Calculated properties

* ordered MoS0.25Se1.75 [Cm], pressurized to 3 GPa: PBE0@PBE theoretical minimum direct band gap 2.203 eV
* CsAgO [I4/mmm], started as I4/m: GGA-PBE theoretical minimum direct band gap 1.458 eV
* rhombohedral potassium metaniobate, pressurized to 2 GPa: PBE0@PBE theoretical minimum direct band gap 5.407 eV
* ordered Ge0.25Si0.75O2 [P2/m], under biaxial strain of +2% in the (001) plane: GW (G0W0@PBE) theoretical minimum direct band gap 5.630 eV
* NaCl-type gallium mononitride: HSE03 theoretical minimum direct band gap 3.874 eV; vs expt.: GaN (wurtzite, P63mc): band gap 3.4 eV (optical)
* vanadium trifluoride oxide (VOF3) [Pnc2]: LDA+U theoretical minimum direct band gap 2.283 eV
* ordered Sn0.5Ge0.5Sb2S4, 2D form: GGA-PBEsol (remark: doubtful: the gap is so narrow that the bands may be crossed or inverted) theoretical minimum direct band gap 0.272 eV
* ordered MgS0.5Se0.5 [P-4m2], ε_[001] = +0.8%, uniaxial: PBE0 theoretical minimum direct band gap 4.502 eV
* barium metastannate (BaSnO3) [P63/mmc]: HSEsol theoretical minimum direct band gap 3.520 eV; vs expt.: BaSnO3 (cubic perovskite, Pm-3m): smallest direct gap 3.57 eV (single crystal, 300 K, STEM-EELS)
* Li4RbCsCl6 [C2/m], under biaxial strain of +0.5% in the (001) plane: HSE06@PBE theoretical minimum direct band gap 6.393 eV
* AgScO2 [P63/mmc]: HSEsol theoretical minimum direct band gap 4.151 eV
* SnPS3 [C2/m]: HSE06@PBE theoretical minimum direct band gap 1.720 eV
* MgCd2Zn2S5 [R3m], at 6 GPa: HSE06+D3(BJ)-ATM theoretical minimum direct band gap 2.838 eV
* TaCs3O8 [I-42m]: HSE06@PBE theoretical minimum direct band gap 5.692 eV
* KO4Cl [F-43m]: HSE theoretical minimum direct band gap 6.874 eV; vs expt.: KO4Cl (Pnma): band gap 6.0 eV (approximate value)
* Sr2HfZrO6 [I4/m]: r²SCAN theoretical minimum direct band gap 4.526 eV